First-principles data

PBE+D3(BJ) run on PtS2 (#164) finished: cell volume per atom = 17.3 Å3/atom [expt.: volume = 18.26 Å³/atom (diffraction)]
PET-MAD-S 1.6 (machine-learned potential) run on NbTaLi2O6 (#146), under 9 GPa finished: cell volume per atom = 10.2 Å3/atom
HSE06+D3(BJ) run on antifluorite PbMg2, under 1.5 GPa finished: calculated minimum direct band gap = 0.896 eV
GGA-PBEsol run on IrSi (#198), uniaxial strain ε = +1% along [001] finished: density ρ = 13.79 g/cm³, ⟨d_NN⟩ = 2.461 Å, shortest bond length from Si to its first coordination sphere = 2.461 Å, distance from silicon to the furthest atom in its first coordination sphere = 2.956 Å, ⟨ε_⊥⟩ = -0.341 % [expt.: unstrained IrSi (Pnma): density = 13.1 g/cm³]
MACE-MPA-0 (machine-learned potential) run on AlTiNd2O6 (#123) (remark: not the ground state) finished: elastic constant C44 = 90.33 GPa, Poisson's ratio (Hill) = 0.285, polycrystalline longitudinal elastic wave velocity v_l = 6.881 km s⁻¹, S-wave velocity of the polycrystalline material = 3.771 km s⁻¹, Debye temperature from elastic constants = 553.9 K
rSCAN run on Al3As2Sb (Imm2) (remark: doubtful) finished: harmonic mean of the directional hole effective masses = 0.235 m_0
GGA-PBEsol run on AgCuAl (Imm2), at 3 GPa finished: distance from silver to the furthest atom in its first coordination sphere = 3.213 Å, (V − V_0)/V_0 = -2.178 %
PET-MAD-S 1.6 (machine-learned potential) run on Nb2TaHf3C6 (#164), (11-20)-plane biaxial strain: -2.4% finished: total energy per atom referenced to zero strain = 23.06 meV per atom, average in-plane normal stress (+ tensile, − compressive) = -13.71 GPa